Relaxed structures from a DFT study of Zn on Nb's site in Nb2O5 (C2/c)

They can include metastable forms and reference structures, such as a clean host or a free molecule. Learned potentials proposed many of the starting structures, and made any amorphous part.

A periodic cell (Nb47O120Zn, charge +2, atomic moments summing to 0.9 μB), relaxed in r2SCAN with forces of up to 0.32 eV/Å left:
168
Lattice="-12.7944 0 -0.0595 -3.5454 7.3394 -10.813 -3.5454 -7.3394 -10.813" pbc="T T T"
O -7.48 0.386 -20.298
Zn -18.405 0.812 -20.055
O -10.263 -0.433 -19.599
O -12.768 0.308 -19.169
O -15.661 -0.255 -18.783
O -11.784 -2.083 -18.272
O -18.173 0.356 -18.145
Nb -16.35 1.335 -17.696
O -14.567 2.032 -17.654
Nb -9.966 -1.184 -17.58
Nb -6.4 -1.199 -17.556
O -8.185 -0.468 -17.577
Nb -12.772 1.291 -17.639
O -10.989 0.369 -16.952
O -17.388 2.849 -16.983
O -17.361 -2.074 -16.941
O -13.533 -0.248 -16.522
O -7.077 2.143 -16.517
O -7.097 -2.735 -16.386
O -16.305 0.369 -16.084
O -9.932 2.747 -16.069
O -9.948 -2.162 -16.036
O -12.472 -2.773 -15.572
O -12.448 2.099 -15.58
O -6.075 -0.361 -15.505
Nb -13.477 -1.191 -14.975
Nb -16.985 -1.105 -15.009
O -8.904 -4.441 -14.891
Nb -10.7 -3.677 -14.892
Nb -7.149 -3.738 -14.869
O -15.253 -1.957 -14.909
O -8.86 0.492 -14.91
Nb -10.661 1.212 -14.905
Nb -7.086 1.215 -14.92
O -15.23 2.893 -14.883
Nb -16.966 3.629 -14.9
Nb -13.439 3.675 -14.904
O -11.672 -0.349 -14.254
O -5.275 2.121 -14.252
O -11.646 4.535 -14.255
O -5.204 -2.789 -14.201
O -14.184 0.319 -13.784
O -7.782 2.757 -13.757
O -14.227 -4.645 -13.65
O -7.751 -2.174 -13.701
O -14.169 5.161 -13.736
O -10.666 -2.698 -13.354
O -17.036 -0.261 -13.393
O -10.63 2.169 -13.359
O -17.037 4.641 -13.386
O -17.028 -5.209 -13.316
O -13.173 -2.018 -12.941
O -6.758 0.383 -12.864
O -13.135 2.814 -12.859
O -6.729 -4.506 -12.794
O -6.773 5.304 -12.828
Nb -4.952 -3.482 -12.428
Nb -11.371 -6.123 -12.208
O -9.597 -5.294 -12.163
Nb -14.052 -3.49 -12.249
Nb -11.308 -1.127 -12.192
Nb -7.76 -1.146 -12.184
O -9.538 -0.414 -12.187
Nb -14.175 1.293 -12.236
Nb -4.965 1.293 -12.172
O -15.969 2.004 -12.234
Nb -11.34 3.716 -12.18
Nb -7.778 3.726 -12.205
O -9.557 4.453 -12.198
Nb -14.198 6.166 -12.18
Nb -4.953 6.183 -12.152
Nb -7.827 -5.994 -12.061
O -15.951 -3.002 -12.141
O -12.38 0.373 -11.559
O -12.36 5.239 -11.568
O -12.557 -4.613 -11.496
O -5.944 -2.1 -11.509
O -5.989 2.833 -11.534
O -14.888 -0.279 -11.092
O -14.921 4.586 -11.066
O -8.507 -2.69 -11.038
O -8.509 2.178 -11.043
O -8.476 7.105 -10.999
O -11.315 -7.037 -10.659
O -11.429 -2.197 -10.727
O -4.98 0.316 -10.642
O -11.34 2.732 -10.64
O -4.974 5.181 -10.633
O -4.66 -4.532 -10.415
O -13.811 6.917 -10.265
O -7.404 -5.176 -10.166
O -13.943 -2.845 -10.194
O -7.476 -0.346 -10.162
O -13.88 2.08 -10.166
O -7.499 4.533 -10.148
O -3.379 -4.193 -9.875
O -10.312 -4.406 -9.52
Nb -12.132 -3.754 -9.484
Nb -8.524 -3.677 -9.509
O -3.893 -1.866 -9.462
Nb -14.886 -1.207 -9.53
O -10.298 0.454 -9.508
Nb -12.075 1.213 -9.492
Nb -8.518 1.205 -9.504
O -3.908 2.909 -9.457
Nb -14.918 3.626 -9.52
Nb -5.694 3.639 -9.463
O -10.323 5.361 -9.542
Nb -8.563 6.039 -9.485
Nb -12.161 6.089 -9.507
Nb -5.64 -6.325 -9.445
Nb -5.697 -1.216 -9.448
O -13.185 -5.231 -8.814
O -6.703 -2.778 -8.835
O -13.096 -0.365 -8.839
O -6.715 2.091 -8.823
O -13.104 4.514 -8.832
O -3.143 -4.667 -8.665
O -9.232 -2.137 -8.361
O -2.805 0.314 -8.299
O -9.25 2.723 -8.337
O -2.815 5.18 -8.298
O -12.094 -2.708 -7.988
O -5.711 -5.206 -7.935
O -5.672 -0.249 -7.912
O -12.074 2.157 -7.938
O -5.694 4.591 -7.913
O -8.219 -4.492 -7.472
O -14.627 -2.124 -7.514
O -8.195 0.375 -7.451
O -14.598 2.82 -7.452
O -4.579 -2.919 -6.87
Nb -6.393 -3.694 -6.84
Nb -12.75 -1.154 -6.816
Nb -9.171 -1.186 -6.807
O -10.989 -0.459 -6.764
Nb -6.397 1.303 -6.769
Nb -2.815 1.278 -6.751
Nb -12.806 3.72 -6.787
Nb -9.249 3.706 -6.798
O -11.025 4.45 -6.801
O -4.603 2.002 -6.748
Nb -2.818 -3.436 -6.463
O -7.407 -2.087 -6.142
O -13.816 0.352 -6.142
O -7.441 2.827 -6.123
O -9.937 -2.717 -5.644
O -3.549 -0.261 -5.583
O -9.961 2.197 -5.598
O -12.822 -2.182 -5.293
O -6.392 0.299 -5.242
O -12.793 2.735 -5.242
O -2.578 -2.758 -4.71
O -8.907 -0.344 -4.744
O -2.513 2.098 -4.681
O -5.313 -1.965 -4.068
Nb -7.106 -1.256 -4.109
O -11.725 0.451 -4.096
Nb -13.491 1.2 -4.091
Nb -9.94 1.181 -4.081
Nb -3.611 -1.075 -3.951
O -1.727 -0.345 -3.38
O -8.162 2.123 -3.413
O -4.277 0.386 -2.869
O -7.087 -0.26 -2.554
O -9.612 0.355 -2.065
O -12.423 -0.425 -1.41
O -2.404 0.431 -0.67

A periodic cell (Nb19O50Zn, charge +3), relaxed in r2SCAN with forces of up to 0.97 eV/Å left:
70
Lattice="6.3972 -7.3394 0.0298 -7.8231 -2.4465 5.3619 -4.9713 -7.3394 -5.4214" pbc="T T T"
Nb -1.004 -13.428 -4.327
Nb -3.552 -10.833 -4.092
Zn -3.168 -6.297 -4.002
O -1.619 -15.05 -3.463
O -1.675 -10.208 -3.422
O 1.719 -12.463 -2.898
O -4.218 -9.456 -2.919
O 0.51 -12.911 -2.704
O -7.03 -10.074 -2.552
O -0.723 -7.628 -2.535
O -1.716 -12.593 -2.387
O -3.022 -12.009 -2.164
O 3.174 -9.535 -2.097
O -3.238 -6.946 -2.063
O 0.464 -10.343 -1.523
O -6.005 -7.713 -1.493
Nb 2.105 -6.098 -1.476
O -6.003 -12.709 -1.366
Nb -7.792 -8.567 -1.431
Nb -1.391 -6.095 -1.378
O 0.37 -5.333 -1.395
Nb -1.359 -10.862 -1.276
Nb -4.257 -8.433 -1.319
Nb -4.398 -13.765 -1.102
Nb 2.248 -10.843 -1.033
O -8.812 -11.918 -0.784
O -2.433 -14.389 -0.656
O -2.428 -9.39 -0.722
O 3.984 -6.97 -0.654
O -2.436 -4.541 -0.699
O -4.944 -10.063 -0.286
O 1.399 -2.747 -0.304
O -5.064 -15.17 -0.23
O 1.484 -7.614 -0.24
O -4.942 -5.196 -0.226
O -7.761 -9.503 0.12
O -1.435 -2.18 0.145
O -7.742 -14.454 0.192
O -1.372 -11.91 0.197
O -1.412 -7.053 0.172
O -3.921 -12.642 0.592
O -10.248 -10.316 0.556
O -3.923 -7.707 0.64
O 2.385 -5.223 0.611
O -3.959 -2.791 0.666
O -6.722 -11.813 1.214
Nb -4.967 -11.081 1.236
Nb -8.523 -11.062 1.277
O -0.341 -9.325 1.266
O -6.696 -6.915 1.31
Nb -8.473 -6.205 1.281
Nb -2.149 -8.597 1.351
Nb 1.352 -8.437 1.399
Nb -4.945 -6.112 1.356
O -0.27 -4.445 1.365
Nb -2.022 -3.757 1.357
O -3.17 -10.15 1.989
O -9.521 -7.61 2.025
O -3.097 -5.266 1.996
O -5.705 -9.563 2.391
O 0.762 -7.019 2.494
O -5.626 -4.607 2.481
O -8.452 -5.153 2.822
O -2.077 -7.632 2.888
O -4.606 -7.031 3.344
O -4.607 -2.053 3.314
Nb -2.776 -11.054 3.942
Nb -2.807 -6.079 4.033
Nb -5.647 -3.569 4.018
O -1.061 -10.23 4.07

A periodic cell (Nb19O50Zn, charge +3), relaxed in r2SCAN with forces of up to 0.96 eV/Å left:
70
Lattice="6.3972 -7.3394 0.0298 -7.8231 -2.4465 5.3619 -4.9713 -7.3394 -5.4214" pbc="T T T"
Nb -0.785 -13.613 -4.282
Nb -3.476 -11.004 -4.162
Zn -3.674 -6.617 -4.071
O -5.535 -6.753 -3.807
O -1.79 -15.087 -3.383
O -1.684 -10.14 -3.448
O 3.133 -11.371 -2.922
O -4.182 -9.548 -2.865
O -0.774 -7.571 -2.563
O -1.371 -12.588 -2.455
O -7.078 -10.061 -2.488
O -2.763 -12.113 -2.211
O 3.173 -9.666 -2.125
O -3.26 -6.905 -2.032
O 0.523 -10.369 -1.632
Nb -1.335 -10.692 -1.533
Nb -7.795 -8.498 -1.456
O 0.257 -5.378 -1.463
Nb -4.291 -8.47 -1.383
O -6.055 -7.732 -1.38
Nb 2.002 -6.096 -1.361
O -6.043 -12.689 -1.335
Nb -1.512 -6.187 -1.28
Nb -4.42 -13.72 -1.047
O -8.852 -11.885 -0.809
Nb 2.164 -11.02 -0.836
O -2.409 -9.355 -0.724
O 3.931 -7.072 -0.662
O -2.45 -14.348 -0.564
O -2.451 -4.578 -0.53
O -4.987 -9.995 -0.25
O -5.008 -5.294 -0.26
O 1.367 -2.768 -0.29
O 1.385 -7.647 -0.207
O -5.078 -15.042 -0.075
O -1.221 -11.751 0.112
O -7.762 -9.445 0.138
O -7.899 -14.367 0.225
O -1.464 -2.252 0.177
O -1.383 -7.072 0.268
O -3.833 -12.44 0.459
O -10.284 -10.3 0.53
O 2.359 -5.261 0.553
O -3.927 -7.721 0.668
O -4.017 -2.802 0.742
Nb -8.341 -5.82 1.028
O -6.768 -11.802 1.185
Nb -5.055 -11.026 1.248
Nb -8.539 -10.91 1.187
O -6.764 -6.9 1.294
O -0.389 -9.361 1.364
Nb -2.187 -8.656 1.415
Nb -4.969 -6.235 1.441
Nb -2.006 -3.784 1.44
Nb 1.284 -8.399 1.472
O -0.262 -4.464 1.457
O -3.193 -10.188 2.032
O -3.143 -5.28 2.014
O -9.932 -7.111 2.257
O -5.676 -4.635 2.438
O -5.704 -9.629 2.503
O 0.651 -6.999 2.551
O -8.482 -5.148 2.777
O -2.146 -7.662 2.94
O -4.685 -7.045 3.33
O -4.684 -2.05 3.366
Nb -2.768 -11.082 4.002
Nb -5.648 -3.605 3.987
O -1.081 -10.246 4.123
Nb -2.835 -6.089 4.067

A periodic cell (Nb19O50Zn, atomic moments summing to 0.9 μB), relaxed in r2SCAN with forces of up to 0.51 eV/Å left:
70
Lattice="6.3972 -7.3394 0.0298 -7.8231 -2.4465 5.3619 -4.9713 -7.3394 -5.4214" pbc="T T T"
Nb -3.538 -10.981 -4.175
Nb -0.654 -13.498 -4.067
O -5.395 -6.865 -4.027
Zn -3.747 -5.958 -3.516
O -1.752 -10.086 -3.45
O -1.76 -15.003 -3.341
O -4.258 -9.442 -2.972
O 1.999 -11.664 -2.886
O -0.73 -12.433 -2.521
O -7.073 -10.059 -2.507
O -0.737 -7.585 -2.54
O -3.268 -11.775 -2.115
O 3.182 -9.354 -1.963
O -3.254 -6.96 -1.892
Nb -4.147 -13.24 -1.4
Nb -1.359 -10.945 -1.373
Nb -7.82 -8.514 -1.412
Nb -4.228 -8.539 -1.396
Nb -1.427 -6.043 -1.351
O -6.009 -12.79 -1.29
Nb 2.144 -10.893 -1.284
O -6.057 -7.812 -1.318
Nb 2.14 -6.045 -1.345
O 0.358 -5.322 -1.343
O 0.351 -10.131 -1.241
O -2.598 -14.375 -0.665
O -8.848 -11.849 -0.747
O -2.472 -9.417 -0.723
O 3.938 -6.944 -0.656
O -2.452 -4.493 -0.681
O 1.398 -2.694 -0.309
O -4.98 -10.109 -0.236
O 1.423 -7.563 -0.163
O -4.968 -5.165 -0.244
O -7.833 -14.373 0.144
O -1.516 -11.966 0.123
O -10.845 -9.016 0.126
O -7.922 -9.503 0.15
O -1.419 -7.049 0.193
O -1.394 -2.141 0.212
O -10.451 -10.242 0.54
O -4.024 -12.67 0.657
O -3.958 -7.721 0.688
O 2.406 -5.189 0.66
O -3.918 -2.74 0.72
Nb -8.43 -11.06 1.315
Nb -4.902 -11.005 1.339
Nb -2.119 -8.577 1.329
O -6.778 -6.88 1.284
Nb -8.589 -6.201 1.348
Nb -4.986 -6.184 1.275
O -6.713 -11.77 1.375
O -0.344 -9.316 1.358
Nb 1.429 -8.543 1.377
O -0.351 -4.401 1.354
Nb -2.143 -3.701 1.361
O -3.172 -10.14 1.96
O -3.161 -5.241 1.983
O -9.572 -7.649 2.074
O -5.704 -4.62 2.385
O -5.705 -9.496 2.48
O 0.675 -7.097 2.634
O -8.555 -5.135 2.829
O -2.148 -7.613 2.872
O -4.667 -6.957 3.341
O -4.608 -2.128 3.301
O -1.109 -10.231 3.907
Nb -5.73 -3.604 3.88
Nb -2.875 -6.057 4.03
Nb -2.877 -10.963 4.065

A periodic cell (Nb19O50Zn, charge +2, atomic moments summing to 0.9 μB), relaxed in r2SCAN with forces of up to 0.87 eV/Å left:
70
Lattice="6.3972 -7.3394 0.0298 -7.8231 -2.4465 5.3619 -4.9713 -7.3394 -5.4214" pbc="T T T"
O 1.286 -14.193 -4.509
Nb -0.855 -13.384 -4.087
Nb -3.597 -10.902 -4.09
Zn -3.28 -6.226 -3.72
O -1.699 -14.993 -3.402
O -1.723 -10.105 -3.401
O 2.125 -12.032 -2.954
O -4.236 -9.406 -2.95
O -0.671 -12.498 -2.525
O -7.1 -10.044 -2.508
O -0.679 -7.578 -2.438
O -3.195 -11.783 -2.11
O 3.112 -9.481 -2.017
O -3.186 -6.971 -1.867
O -6.018 -7.719 -1.452
Nb -4.074 -13.264 -1.405
Nb 2.128 -11.173 -1.384
Nb -1.35 -10.882 -1.365
Nb -7.778 -8.499 -1.378
Nb 2.156 -6.088 -1.368
O -5.944 -12.807 -1.269
O 0.424 -10.231 -1.335
Nb -4.243 -8.475 -1.345
Nb -1.363 -6.057 -1.256
O 0.409 -5.304 -1.282
O -8.774 -11.849 -0.762
O -2.422 -9.393 -0.689
O 3.971 -6.973 -0.695
O -2.434 -4.5 -0.674
O -2.572 -14.371 -0.625
O -6.154 -16.271 -0.446
O -4.966 -10.079 -0.277
O 1.453 -7.584 -0.151
O -4.973 -5.221 -0.2
O 1.375 -2.652 -0.242
O -1.468 -11.964 0.097
O -7.795 -14.367 0.163
O -7.749 -9.445 0.163
O -1.433 -2.129 0.202
O -1.395 -7.034 0.278
O -10.257 -10.108 0.604
O -3.989 -12.649 0.677
O -3.964 -7.716 0.706
O 2.465 -5.202 0.729
O -3.939 -2.793 0.702
O -6.789 -11.736 1.272
Nb -5.033 -11.052 1.261
Nb -2.147 -8.647 1.336
O -6.754 -6.855 1.313
Nb -8.589 -10.942 1.357
O -0.359 -9.351 1.372
Nb 1.423 -8.609 1.364
Nb -4.972 -6.181 1.382
Nb -8.545 -6.127 1.361
O -0.353 -4.378 1.378
Nb -2.178 -3.687 1.367
O -3.186 -10.155 1.977
O -3.135 -5.252 2.022
O -9.462 -7.622 2.08
O -5.693 -9.521 2.464
O -5.648 -4.571 2.502
O 0.731 -7.093 2.619
O -2.126 -7.647 2.897
O -8.405 -5.023 2.853
O -4.646 -6.968 3.382
O -4.629 -2.043 3.367
Nb -3.102 -11.111 3.992
Nb -2.756 -6.124 4.004
Nb -5.442 -3.661 4.07
O -1.084 -10.056 4.184

A periodic cell (Nb47O120Zn, charge +2, atomic moments summing to 0.9 μB), relaxed in r2SCAN with forces of up to 0.36 eV/Å left:
168
Lattice="-12.7944 0 -0.0595 -3.5454 7.3394 -10.813 -3.5454 -7.3394 -10.813" pbc="T T T"
O -17.367 -0.373 -21.003
O -7.244 0.447 -20.765
Zn -18.221 1.046 -19.952
O -10.198 -0.382 -19.67
O -12.733 0.294 -19.18
O -15.591 -0.292 -18.694
O -11.748 -2.085 -18.287
O -18.093 0.309 -18.108
O -8.14 -0.454 -17.666
Nb -9.924 -1.195 -17.617
Nb -12.737 1.271 -17.639
O -14.513 2.008 -17.572
Nb -6.364 -1.215 -17.544
Nb -16.289 1.263 -17.528
O -10.958 0.357 -16.951
O -17.349 -2.117 -16.921
O -17.347 2.81 -16.934
O -13.495 -0.286 -16.525
O -7.096 -2.738 -16.394
O -7.057 2.13 -16.426
O -9.927 -2.17 -16.08
O -9.928 2.714 -16.068
O -16.29 0.277 -15.99
O -12.453 -2.791 -15.583
O -12.454 2.079 -15.569
O -6.052 -0.39 -15.483
Nb -13.478 -1.231 -14.98
O -8.88 -4.44 -14.884
Nb -10.666 -3.713 -14.901
Nb -7.086 -3.744 -14.87
O -15.245 -2.012 -14.881
Nb -17.034 -1.29 -14.899
O -8.853 0.436 -14.908
Nb -10.629 1.156 -14.944
Nb -7.059 1.164 -14.882
O -15.287 2.919 -14.91
Nb -17.064 3.649 -14.909
Nb -13.481 3.602 -14.909
O -11.668 -0.366 -14.267
O -5.27 -2.842 -14.189
O -5.274 2.108 -14.186
O -11.689 4.518 -14.242
O -14.189 0.299 -13.796
O -7.795 -2.18 -13.715
O -7.821 2.688 -13.715
O -14.195 5.17 -13.722
O -14.239 -4.669 -13.642
O -17.073 -5.203 -13.405
O -10.655 -2.703 -13.378
O -10.626 2.129 -13.37
O -16.962 4.704 -13.382
O -17.046 -0.319 -13.345
O -13.173 -2.033 -12.945
O -13.174 2.796 -12.872
O -6.789 -4.558 -12.822
O -6.758 0.354 -12.826
O -6.86 5.204 -12.833
Nb -11.371 -6.107 -12.192
Nb -7.831 -6.114 -12.231
O -9.606 -5.343 -12.197
Nb -4.964 -3.649 -12.18
Nb -14.072 -3.495 -12.241
Nb -7.742 -1.203 -12.185
Nb -11.292 -1.149 -12.208
Nb -14.186 1.23 -12.229
O -15.968 1.973 -12.21
Nb -11.33 3.611 -12.234
O -9.589 4.426 -12.19
Nb -5.23 6.003 -12.213
O -15.938 -3.045 -12.123
O -9.534 -0.446 -12.147
Nb -4.95 1.24 -12.149
Nb -7.869 3.562 -12.122
Nb -14.01 6.059 -12.141
O -12.383 0.356 -11.568
O -12.356 5.225 -11.562
O -12.561 -4.635 -11.488
O -5.974 -2.095 -11.51
O -5.999 2.787 -11.512
O -16.102 -6.528 -11.287
O -14.89 -0.338 -11.086
O -14.979 4.632 -11.057
O -8.504 -2.74 -11.021
O -8.557 2.096 -11.005
O -8.495 7.053 -11.038
O -11.332 -7.06 -10.65
O -11.424 -2.219 -10.742
O -11.351 2.699 -10.663
O -4.963 -4.629 -10.634
O -4.964 0.275 -10.601
O -5.015 5.166 -10.625
O -13.951 -2.916 -10.183
O -13.89 2.086 -10.18
O -7.498 -5.272 -10.108
O -7.487 -0.387 -10.107
O -7.51 4.49 -10.143
Nb -5.838 -6.084 -9.51
O -10.301 -4.436 -9.51
Nb -12.119 -3.758 -9.477
O -3.904 -2.012 -9.459
Nb -14.926 -1.289 -9.522
O -10.324 0.411 -9.491
Nb -12.118 1.171 -9.501
O -3.907 2.9 -9.468
Nb -14.928 3.63 -9.521
Nb -5.716 3.583 -9.456
O -10.315 5.364 -9.522
Nb -8.553 6.039 -9.503
Nb -8.562 -3.647 -9.448
Nb -5.684 -1.266 -9.442
Nb -8.55 1.106 -9.431
Nb -12.141 6.124 -9.44
O -13.122 -0.387 -8.875
O -6.696 -2.823 -8.81
O -6.722 2.053 -8.809
O -13.1 4.521 -8.846
O -13.011 -5.272 -8.741
O -2.824 -4.707 -8.373
O -9.241 -2.153 -8.313
O -2.837 0.271 -8.337
O -9.242 2.694 -8.319
O -2.806 5.18 -8.302
O -12.06 -2.705 -7.989
O -12.091 2.14 -7.965
O -5.665 -5.215 -7.94
O -5.687 -0.301 -7.898
O -5.686 4.579 -7.931
O -8.17 -4.521 -7.456
O -14.593 -2.133 -7.512
O -14.61 2.806 -7.491
O -8.218 0.353 -7.428
Nb -2.8 -3.737 -6.858
Nb -6.383 -3.595 -6.767
O -4.581 -2.959 -6.794
Nb -12.823 -1.203 -6.821
O -11.031 -0.448 -6.795
Nb -6.399 1.26 -6.755
Nb -2.835 1.262 -6.799
O -4.621 1.99 -6.781
Nb -12.795 3.696 -6.801
Nb -9.224 3.708 -6.799
O -11.012 4.423 -6.798
Nb -9.266 -1.171 -6.744
O -13.851 0.341 -6.178
O -7.42 -2.08 -6.111
O -7.433 2.804 -6.12
O -3.589 -0.308 -5.682
O -9.95 -2.725 -5.621
O -9.96 2.19 -5.59
O -12.799 -2.169 -5.279
O -12.799 2.687 -5.282
O -6.408 0.29 -5.213
O -2.523 -2.816 -4.705
O -8.934 -0.356 -4.743
O -2.541 2.058 -4.743
Nb -3.568 -1.283 -4.159
O -5.358 -2.007 -4.104
Nb -7.13 -1.271 -4.076
O -11.748 0.432 -4.083
Nb -13.535 1.149 -4.13
Nb -9.971 1.19 -4.065
O -1.787 -0.386 -3.43
O -8.159 2.108 -3.406
O -4.29 0.257 -2.95
O -7.133 -0.288 -2.525
O -9.645 0.342 -2.049
O -12.471 -0.308 -1.286
O -2.442 0.346 -0.748

A periodic cell (Nb19O50Zn, charge +3), relaxed in HSE06 with forces of up to 0.26 eV/Å left:
70
Lattice="6.3972 -7.3394 0.0298 -7.8231 -2.4465 5.3619 -4.9713 -7.3394 -5.4214" pbc="T T T"
Nb -3.349 -10.985 -4.148
O -5.359 -6.83 -4.129
Nb -0.713 -13.684 -4.023
Zn -3.43 -6.67 -3.809
O 1.61 -11.992 -3.358
O -1.657 -10.158 -3.43
O -1.748 -15.093 -3.323
O -4.147 -9.488 -2.923
O -0.761 -12.553 -2.595
O -7.066 -10.063 -2.602
O -0.783 -7.581 -2.591
O -3.204 -11.839 -2.094
O 3.147 -9.517 -2.01
O -3.255 -7.026 -1.877
O -6.003 -12.913 -1.351
Nb -1.342 -11.014 -1.363
O 0.479 -10.407 -1.39
Nb -7.796 -8.564 -1.403
Nb -4.215 -8.598 -1.375
O -6.034 -7.923 -1.381
Nb -1.442 -6.096 -1.361
O 0.376 -5.466 -1.357
Nb -4.097 -13.228 -1.348
Nb 2.177 -6.053 -1.309
Nb 2.255 -10.789 -0.923
O -8.726 -11.997 -0.8
O -2.636 -14.424 -0.679
O -2.406 -9.5 -0.724
O 4.032 -6.979 -0.672
O -2.427 -4.515 -0.662
O 1.487 -2.785 -0.259
O -4.905 -10.102 -0.158
O -4.92 -5.211 -0.219
O 1.508 -7.545 -0.049
O -1.514 -12.035 0.062
O -7.8 -9.53 0.081
O -1.444 -7.061 0.137
O -1.413 -2.147 0.093
O -7.517 -14.327 0.33
O -10.228 -10.307 0.46
O -4.044 -12.667 0.633
O 2.611 -5.188 0.625
O -3.953 -7.714 0.698
O -3.968 -2.728 0.706
O -6.438 -13.914 0.929
O -6.838 -6.858 1.233
O -6.741 -11.637 1.309
Nb -8.574 -10.985 1.271
O -0.377 -9.266 1.287
Nb -2.192 -8.596 1.292
Nb -8.687 -6.248 1.333
Nb -5.099 -6.216 1.259
Nb -1.871 -3.596 1.273
Nb -4.988 -11.002 1.377
O -0.204 -4.356 1.38
Nb 1.293 -8.44 1.488
O -2.99 -5.202 1.918
O -3.144 -10.16 2.017
O -9.69 -7.671 2.019
O -5.54 -4.707 2.479
O -5.624 -9.533 2.58
O 0.684 -7.062 2.65
O -2.129 -7.699 2.843
O -8.59 -5.167 2.755
O -4.586 -7.013 3.319
O -4.647 -2.147 3.318
Nb -2.831 -5.933 3.606
Nb -2.78 -10.915 3.94
O -1.01 -10.344 3.98
Nb -5.61 -3.661 3.98

A periodic cell (Nb19O50Zn, charge +2, net moment 1 μB), relaxed in HSE06 with forces of up to 0.37 eV/Å left:
70
Lattice="6.3972 -7.3394 0.0298 -7.8231 -2.4465 5.3619 -4.9713 -7.3394 -5.4214" pbc="T T T"
Nb -3.364 -10.965 -4.152
Nb -0.695 -13.628 -4.055
O -5.45 -6.948 -4.073
Zn -3.547 -6.763 -3.797
O 1.797 -11.989 -3.463
O -1.698 -10.13 -3.435
O -1.765 -15.043 -3.32
O -4.172 -9.473 -2.904
O -0.782 -12.524 -2.57
O -7.083 -10.029 -2.623
O -0.771 -7.592 -2.605
O -3.237 -11.834 -2.08
O 3.146 -9.526 -2.022
O -3.251 -7.03 -1.88
O -6.007 -12.827 -1.384
Nb -1.315 -11.037 -1.392
O 0.475 -10.368 -1.375
Nb -7.773 -8.53 -1.421
Nb -1.446 -6.104 -1.371
Nb -4.108 -13.212 -1.319
Nb -4.187 -8.623 -1.336
O -6.024 -7.919 -1.335
Nb 2.17 -6.054 -1.306
O 0.375 -5.468 -1.346
Nb 2.24 -10.801 -0.936
O -8.775 -11.974 -0.805
O -2.614 -14.396 -0.674
O -2.427 -9.496 -0.715
O 4 -6.993 -0.668
O -2.436 -4.532 -0.658
O 1.443 -2.758 -0.25
O -4.914 -5.205 -0.21
O -4.923 -10.108 -0.134
O 1.492 -7.527 -0.039
O -1.476 -12.005 0.064
O -7.811 -9.533 0.054
O -1.446 -7.073 0.128
O -1.443 -2.181 0.085
O -7.517 -14.355 0.233
O -10.239 -10.284 0.463
O -4.006 -12.65 0.638
O 2.577 -5.158 0.608
O -6.188 -14.205 0.666
O -3.946 -7.707 0.713
O -3.986 -2.728 0.683
Nb -8.562 -10.985 1.247
O -6.748 -11.681 1.29
O -0.371 -9.255 1.305
Nb -2.186 -8.611 1.298
O -6.802 -6.841 1.25
Nb -8.658 -6.233 1.341
Nb -5.067 -6.199 1.288
Nb -1.908 -3.634 1.287
Nb -5.019 -11.021 1.401
O -0.226 -4.344 1.385
Nb 1.3 -8.41 1.509
O -3.15 -10.152 2.034
O -3.008 -5.215 1.976
O -9.583 -7.655 2.053
O -5.557 -4.689 2.487
O -5.645 -9.549 2.582
O 0.665 -7.055 2.673
O -2.127 -7.672 2.826
O -8.568 -5.14 2.762
O -4.599 -7.016 3.334
O -4.661 -2.131 3.309
Nb -2.819 -5.964 3.704
Nb -2.783 -10.928 3.957
O -1.022 -10.324 4.008
Nb -5.609 -3.635 3.982

A periodic cell (Nb19O50Zn, charge +1), relaxed in HSE06 with forces of up to 0.49 eV/Å left:
70
Lattice="6.3972 -7.3394 0.0298 -7.8231 -2.4465 5.3619 -4.9713 -7.3394 -5.4214" pbc="T T T"
O 1.165 -14.155 -4.487
Nb -0.82 -13.42 -4.106
Nb -3.561 -10.947 -4.08
Zn -3.337 -6.278 -3.719
O -1.701 -14.968 -3.393
O -1.708 -10.101 -3.389
O -4.19 -9.466 -2.87
O 2.153 -11.986 -2.835
O -0.681 -12.492 -2.604
O -7.125 -10.02 -2.575
O -0.725 -7.563 -2.53
O -3.204 -11.828 -2.109
O 3.153 -9.463 -2.016
O -3.198 -7.018 -1.866
Nb -4.068 -13.283 -1.392
Nb -1.357 -10.904 -1.383
Nb -7.787 -8.507 -1.39
O -6.011 -7.826 -1.421
Nb 2.17 -6.076 -1.358
O -5.937 -12.907 -1.268
Nb 2.167 -11.106 -1.342
O 0.404 -10.306 -1.33
Nb -4.223 -8.513 -1.335
Nb -1.39 -6.07 -1.296
O 0.396 -5.41 -1.288
O -8.787 -11.872 -0.778
O -2.407 -9.428 -0.683
O 3.934 -6.998 -0.706
O -2.43 -4.536 -0.667
O -2.568 -14.376 -0.631
O -6.151 -16.303 -0.394
O -4.927 -10.064 -0.191
O 1.439 -2.679 -0.162
O 1.472 -7.578 -0.095
O -4.929 -5.165 -0.125
O -1.479 -11.978 0.029
O -7.864 -14.368 0.087
O -7.769 -9.457 0.088
O -1.488 -2.16 0.12
O -1.419 -7.044 0.187
O -10.216 -10.16 0.597
O -3.982 -12.617 0.665
O -3.963 -7.675 0.696
O 2.477 -5.205 0.714
O -3.939 -2.749 0.725
O -6.761 -11.649 1.261
Nb -8.612 -10.964 1.327
Nb -5.016 -11.044 1.3
Nb -2.156 -8.62 1.33
O -6.747 -6.748 1.319
Nb -8.561 -6.121 1.348
O -0.355 -9.239 1.377
Nb 1.434 -8.58 1.376
Nb -4.961 -6.16 1.378
O -0.357 -4.281 1.366
Nb -2.186 -3.675 1.356
O -3.173 -10.102 1.978
O -3.133 -5.209 2.022
O -9.446 -7.58 2.063
O -5.672 -9.529 2.53
O -5.628 -4.591 2.583
O 0.779 -7.074 2.65
O -2.162 -7.595 2.812
O -8.461 -5.008 2.784
O -4.655 -6.996 3.359
O -4.633 -2.069 3.374
Nb -3.046 -11.058 3.989
Nb -2.771 -6.11 4.001
Nb -5.475 -3.634 4.085
O -1.085 -10.149 4.254
